compound	symmetry	case	functional	remark	theoretical band gap [eV]	experimental value
MgCdH3F	Amm2, no. 38	-	PBEsol	-	1.61	-
Ga3AlAs4	Amm2, no. 38	at 6 GPa	HSE03	-	1.66	Ga0.75Al0.25As (alloy, F-43m): band gap 1.81 eV (film, 300 K, direct, reflectivity)
ZrSSe	-	two-dimensional (2D) nanosheet, on the lattice of SnSSe	HSE03	-	1.39	-
BiIn2SbTe6	-	two-dimensional (2D) nanosheet, +2% uniaxial strain along a shortest lattice vector	HSEsol	doubtful: the step to a band edge, which was taken from another method's bands, may not hold here	0.30	-
2H-MoTe2	P63/mmc	-	optB88-vdW	-	0.74	band gap 1.0 eV (2H)
PbAl2TiO6	P4/mmm, no. 123	-	PBEsol	-	0.55	-
Tl9Sb2AsS9	P3m1	+3% biaxial strain in the (11-20) plane, other dimensions held	HSE06@PBE	-	2.23	-
cubic perovskite CaSnO3	Pm-3m, no. 221	-	PBEsol	-	1.67	CaSnO3 (perovskite, Pnma): optical gap 4.44 eV
NaLi3H4	Pmmm, no. 47	-	GW (G0W0 from PBE)	-	5.29	-
CuRh2Se4	Fd-3m, no. 227	at 15 GPa	PBEsol	-	0.00	CuRh2Se4 (Fd-3m) at ambient pressure: band gap 0 eV (a metal, no gap)
BN	F-43m, no. 216	+2% biaxial strain in the (001) plane	PBE	-	3.95	unstrained BN (zincblende, F-43m): band gap 6.4 eV (300 K)
SiC	P-6m2, no. 187	+1.2% biaxial strain in the (0001) plane	HSE06@PBE	-	2.25	unstrained SiC (3C): band gap 2.3 eV (indirect; same value listed for 0 K and room temperature)
Al2B2N3Sb	P-6m2	-	HSE06	-	0.00	-
InGa3P4	Cm, no. 8	-	GW (G0W0 from PBE)	-	2.02	-
TaVN	P3m1	on the lattice of TaNbN	PBE	-	0.00	-
GeHfO4	P21/m, no. 11	-	PBEsol	-	3.98	-